Simulation summary

optB86b-vdW gives LaFe4Sb12 (lanthanum iron antimonide) in Im-3 a V/N of 22 Å^3/atom.
PBE+D3 predicts that double perovskite Ca3WO6 has a V/N of 13 Å^3/atom. In experiments on it, the volume is 12.91 Å³/atom (diffraction).
HSEsol gives B3 Ca5 F1 O9 in Cm a V/N of 12 Å^3/atom. Measurements on it find a volume of 12.59 Å³/atom (diffraction).
revPBE predicts that MnSiO3 clinopyroxene has a V/N of 15 Å^3/atom. In the lab, it shows a volume of 11.39 Å³/atom (diffraction).